When D022 Al3Ta (under 4 GPa pressure) is calculated with PBE, the density of states within about 0.2 eV of the Fermi energy is 0.154 states/eV per atom and the avg. Fermi velocity vF is 3.518 10⁵ m/s.
When cubic Y4PTe3 [Pm-3m, #221] is calculated with PET-MAD-S 1.6 (machine-learned potential), the frequency of the lowest Γ-point optical mode (negative values denote imaginary frequencies) is -44.83 cm-1.
When tetragonal CuPt2Co [I-4m2, #119] is calculated with SevenNet-l3i5 (machine-learned potential), the isotropic shear modulus μ (Hill approximation) is 46.77 GPa, the aggregate Young's modulus Y (VRH) is 131.0 GPa, the c11 is 248.2 GPa, the c12 is 233.6 GPa, the c13 is 184.3 GPa and the c33 is 283.2 GPa.
When rhombohedral WTiCN [R3m, #160] is calculated with PBEsol, the density of states within about 0.2 eV of the Fermi energy is 0.332 states/eV per atom and the avg. Fermi velocity vF is 6.294 10⁵ m/s.
When tetragonal Ag2BaAs2 [I4/mmm, #139] (under uniaxial strain of +1.5% in the [100] direction) is calculated with PBEsol, the lattice parameter c is 11.13 Å, the density is 7.330 g/cm3, the average nearest-neighbor distance is 2.816 Å, the minimum first-shell distance around As is 2.621 Å, the maximum first-shell bond length around arsenic is 2.709 Å and the avg. transverse strain εT is -0.443 %. In experiments on unstrained Ag2BaAs2 (I4/mmm), a = 4.603, c = 10.867 Å (295 K, diffraction).
We ran PBEsol on LiScVS4 [P2/m] and found that its density of states within about 0.2 eV of the Fermi energy is 0.542 states/eV per atom, its spin polarization around the Fermi energy is 91.92 % and its largest on-site spin moment is 1.038 Bohr magnetons.
We ran HSEsol on hexagonal SnC [P6_3mc, #186] and found that its theoretical Eg^dir is 1.539 eV.
When tetragonal Al2NiRu [P4/mmm, #123] (under uniaxial strain of +1.6% in the [001] direction) is calculated with PBE, the a-axis lattice constant is 2.990 Å, the lattice parameter c is 5.812 Å, the density is 6.830 g/cm3, the average nearest-neighbor distance is 2.565 Å, the minimum first-shell distance around Ru is 2.565 Å and the maximum first-shell bond length around ruthenium is 2.990 Å.
When FeB-type MnB (under uniaxial strain of +2% in the [100] direction) is calculated with PET-OMat-S (machine-learned potential), the volume per atom is 8.5 Å³/atom. Experimentally, unstrained MnB (Pnma) has a volume of 8.59 Å³/atom (300 K, diffraction).
When rhombohedral ordered PbS0.5Se0.5 [R-3m, #166] (sheared by +4.5% between the [1-100] and [0001] axes) is calculated with PBE, the average nearest-neighbor distance is 2.971 Å, the minimum first-shell distance around Se is 3.033 Å and the maximum first-shell bond length around selenium is 3.126 Å.
When CuAu-I ordered InGaAs2 [P-4m2] is calculated with PBEsol, the volume per atom is 25.4 Å³/atom.
When trigonal Ti3S4Te2 [P-3m1, #164] is calculated with PBE+D3(BJ), the volume per atom is 20.1 Å³/atom.